DFT results

GW (G₀W₀@HSE06) run on VS₂H (R3m), +2% [11̄00] uniaxial strain finished: computed bandgap = 1.93 eV
TASK run on Sc₂RuAu (Fm3̄m) finished: computed bandgap = 0.00 eV
BEEF-vdW run on Sn4HgSeTe4 (I4mm), +4.5% shear strain between [110] and [001] finished: computed bandgap = 0.00 eV
HSE06 run on Ga₄AlInN₆ (R3), (112̄0) in-plane biaxial strain of +2% finished: computed bandgap = 2.73 eV
HSE12s run on MnCdNi₂ (I4/mmm), cell parameters taken from MnCdAl₂ finished: computed bandgap = 0.00 eV
r2SCAN run on Ti2CoAl4 (Cm) finished: computed bandgap = 0.00 eV
GW (G₀W₀@PBE) run on tetragonal platinous sulfide, (001) in-plane biaxial strain of +0.75% finished: computed bandgap = 1.14 eV [expt.: unstrained PtS (tetragonal, B17, P42/mmc): optical gap = 0.8 eV (polycrystal)]
PBEsol run on ReSTe (F4̄3m), -1.5% [110] uniaxial strain finished: computed bandgap = 0.00 eV
HSE06 run on lanthanum orthovanadate (LaVO₄) (I4₁/a) finished: computed bandgap = 4.77 eV [expt.: LaVO4 (monoclinic monazite, P21/c): band gap = 3.5 eV (powder)]
HSEsol run on Pd₆IrPt (P4/mmm) finished: computed bandgap = 0.00 eV
TM run on GaAl₆Sb₄As₃ (R3m) finished: computed bandgap = 0.53 eV
MS0 run on Mn2Pd12BiSb (I4/mmm), no spin finished: computed bandgap = 0.00 eV
PBEsol run on BaSiO3 (P212121), -2.4% biaxial strain in the (001) plane finished: computed bandgap = 4.78 eV
HSE12 run on SnW₃Se₅Te₃ (P3m1) finished: computed bandgap = 0.00 eV
HSE06 run on Y₂Ni₃ (Cmce) finished: computed bandgap = 0.00 eV
GW (G₀W₀@r2SCAN) run on Bi₃SbSe₂Te₄ (Pm), (010) in-plane biaxial strain of -1% finished: computed bandgap = 0.47 eV